First-principles data

Task: estimate the r2SCAN result for rhombohedral B1 C2 N1 (R3m, #160).
Answer: formation energy -0.41 eV/atom

As measured, Cl4 Cs2 Pd1 (P4/mmm) has a volume of 36.76 Å³/atom (diffraction).
Q: What does the RPA on the volume (on PBEsol's orbitals) give for tetragonal Cl4 Cs2 Pd1 (P4/mmm, #123)?
A: The volume in the random-phase approximation is 36.17 A^3/atom.